r2SCAN+U gives V2ThMgO8 (P21) a theoretical band gap of 3.7 eV.
r2SCAN predicts that Ti4V5MnFe14Si8 (F-43m) has a theoretical band gap of 0.0 eV.
HSE06 predicts that TaLi3Te4 (P-43m) has a theoretical band gap of 2.5 eV.
HSE06 gives B6TeO12 (R-3) a theoretical band gap of 6.0 eV.
When Bi12SiO20 (I23) is measured, the band gap is 3.25 eV (298 K). r2SCANh gives Bi12SiO20 (I23) a theoretical band gap of 3.6 eV.
r2SCAN+rVV10 gives Pd2Li4GeTe (P-4m2) a theoretical band gap of 0.0 eV.
In the lab, Al2MgS4 (Pnma) shows a band gap of 4.14 eV (single crystal, 300 K, optical energy gap). r2SCAN gives Al2MgS4 (I-43d) a theoretical band gap of 3.6 eV.
HSE06 predicts that CdZn2Ge3As2P4 (Fdd2) has a theoretical band gap of 1.6 eV.
r2SCAN+rVV10 predicts that SnGeSe2 (P21/c) has a theoretical band gap of 1.0 eV.
HSE06 gives TaScO4 (I41/a) a theoretical band gap of 5.5 eV.
HSE06+D3 gives Mo3WSe8 (P-6m2) a theoretical band gap of 1.1 eV.
r2SCAN gives Al2ScLa3O9 (P-3c1) a theoretical band gap of 4.8 eV.
HSE06 predicts that Ti3HgO7 (Cc) has a theoretical band gap of 3.5 eV.
HSE06 gives Mg2SrN2 (P63/mmc) a theoretical band gap of 2.6 eV.
r2SCAN predicts that MoTiKRbN4 (Pca21) has a theoretical band gap of 1.9 eV.
r2SCAN+rVV10 predicts that Sn2GaBr5 (I4/mcm) has a theoretical band gap of 2.5 eV.
HSE06 gives Sc2GeS5 (Imm2) a theoretical band gap of 2.2 eV.
HSE06 predicts that AlAgTlF7 (Imma) has a theoretical band gap of 2.7 eV.
HSE06 predicts that Sr6CBi2 (Fm-3m) has a theoretical band gap of 0.2 eV.
Measurements on PbS (Fm-3m) find a band gap of 0.4 eV (bulk). HSE06 gives galena (PbS) (Fm-3m) a theoretical band gap of 0.8 eV.
HSE06 gives GeSi2 (P-3m1) a theoretical band gap of 1.1 eV.
HSE06 predicts that ilmenite-type ZnGeO3 has a theoretical band gap of 4.4 eV.
r2SCAN+U predicts that FeTlO3 (Pnma) has a theoretical band gap of 0.7 eV.
r2SCAN gives CoAlB2O6 (R-3) a theoretical band gap of 2.1 eV.
HSE06 predicts that CdCu2SiSe3S (Cm) has a theoretical band gap of 1.7 eV.
r2SCAN+U predicts that Ta3HfCu3O11 (C2/c) has a theoretical band gap of 2.1 eV.
DD-r2SCANH with spin-orbit coupling predicts that Cs2HgSnTe4 (C2/c) has a theoretical band gap of 1.5 eV.
HSE06 gives ThAsH (P-6m2) a theoretical band gap of 0.8 eV.
DD-RSH-CAM with spin-orbit coupling gives Be2TeSe (I-42d) a theoretical band gap of 3.0 eV.
r2SCAN predicts that NiLi2O2 (P-3m1) has a theoretical band gap of 3.0 eV.
r2SCAN+D4 predicts that Zr2CCl2 (P-3m1) has a theoretical band gap of 0.0 eV.
In the lab, InLiTe2 (chalcopyrite, I-42d) shows a band gap of 1.46 eV. GW (G0W0 from r2SCAN) predicts that InLiTe2 (Pmc21) has a theoretical band gap of 2.2 eV.